4H-SiC, initially P63mc, polymorph 2 by MS-B86bl => energy difference ΔE with respect to the R3m phase -0.22 meV atom⁻¹
TaV2Si6 in C222 by DFT (PBEsol) => E_f -0.6 eV atom⁻¹
Ni3CoPtFe5 in P4mm, no. 99, +0.8% equibiaxial strain in (001) by MACE-MPA-0 (machine-learned potential) => strain energy per atom 0.706 meV atom⁻¹, average in-plane stress (σxx + σyy)/2 (tensile > 0) 1.144 GPa
Pt3V2S4Se6 in P3m1, no. 156, +1.5% biaxial strain parallel to (0001), zero out-of-plane strain by PBEsol+DMFT => calculated band gap Eg 0.0 eV
NbTa4C5 in I4/m, no. 87 by SevenNet-l3i5 (machine-learned potential) => G_Hill 159.2 GPa, VRH Young's modulus 409.7 GPa, C11 610.5 GPa, C12 200.5 GPa, C13 151.5 GPa, C33 658.8 GPa
Pd3Y2Mg in P4/mmm, no. 123 by PET-OMat-S (machine-learned potential) (remark: without LO-TO splitting) => top zone-centre optical mode 254 cm-1
UCs2O4 in I4/mmm, no. 139, +0.75% equibiaxial strain in (001) by TASK => calculated minimum direct energy gap 2.268 eV
Ga2Al3AsSb4 in Cm by PBEsol+D3(BJ) (remark: doubtful: it includes the strain energy of another functional's geometry) => E_f -0.1 eV atom⁻¹
Al4GaP4As in R3m, no. 160, applied [0001]–[11-20] shear of +3.6% by DFT (r2SCAN) => hole effective mass (harmonic mean over directions) 0.349 m0, median photon energy hν for optical transitions 5.091 eV, strain energy per atom 3.844 meV atom⁻¹, shear component of the stress tensor 1.635 GPa
CuMg7O8 in P4/mmm, no. 123 by DFT (PBEsol) => net magnetic moment μ 0.0 Bohr magnetons per atom
Si2GeSn in Pmm2 by GFN1-xTB (tight binding) => lowest zone-center optical phonon frequency (negative if imaginary) 56.99 cm-1
Al4N2AsSb in P-4m2, no. 115, in the unit cell of Ga4N2AsSb by DFT (r2SCAN) => imaginary part of the refractive index at 589 nm 0.537, 193 nm refractive index 1.902, imaginary part of the refractive index at 193 nm 2.093
TaZrHfTe6 in R3, no. 146 by HSE06+D3(BJ) => calculated band gap Eg 0.0 eV
GaRh2U2 in P4/mbm, no. 127 by DFT (PBEsol) => E_f -0.3 eV atom⁻¹
C16H14IN3S2 in P1, no. 1, pressurized to 6 GPa by PBEsol+D3 => average electron effective mass 2.06 m0
Cu2La2S5 in P42/m, no. 84 by DFT (r2SCAN) => density of electronic states g(E) within roughly 0.4 eV on either side of the Fermi level 0.329 states/eV per atom, G_Hill 22.89 GPa, VRH Young's modulus 62.09 GPa, C11 103.5 GPa, C12 54.99 GPa, C13 47.52 GPa
Mg2Ta2Sc in I4/mmm by optPBE-vdW => V/N 20 Å^3/atom
PbFe2La in P63/mmc, no. 194 by MGGAC => net magnetic moment μ 1.1 Bohr magnetons per atom
Ca2ScO3F in P4/nmm by DFT (PBEsol) => lowest zone-center optical phonon frequency (negative if imaginary) -120.0 cm-1
PtCo in Amm2, no. 38 by PET-OMat-S (machine-learned potential) => E_f -0.1 eV atom⁻¹ [experiment: PtCo (P4/mmm): formation enthalpy = -25 kJ/mol, or -0.13 eV/atom (thermochemical compilation)]
C2N4O4Te3 in C2/c, no. 15 by r2SCAN+D3(BJ) => ρ 3.837 g cm⁻³, mean nearest-neighbour distance 1.515 Å, lattice parameter a 14.13 Å, b-axis length 9.106 Å, cell parameter along the c axis 8.749 Å, conventional-cell β 125.9 degrees
PdPtCo2 in P4/mmm, no. 123, ferromagnetic by DFT (r2SCAN) => density of electronic states g(E) within roughly 0.4 eV on either side of the Fermi level 0.854 states/eV per atom, spin polarisation near the Fermi level -66.08 %, largest single-site spin moment (m_max) 2.162 μ_B
Ga3ScLa4O12 in P-1, no. 2, in the unit cell of La4AlGa3O12 by PET-OMat-S (machine-learned potential) => incompressibility 193 GPa
V2KS2O in P4/mmm, no. 123 by DFT (r2SCAN) => net magnetic moment μ 0.0 Bohr magnetons per atom